In the lab, unstrained Ge (Fd-3m) shows a volume of 22.64 Å³/atom (298 K, diffraction). When 4H-germanium ((0001)-plane biaxial strain: -2%) is calculated with PW91, the volume is 23.3 Å³/atom.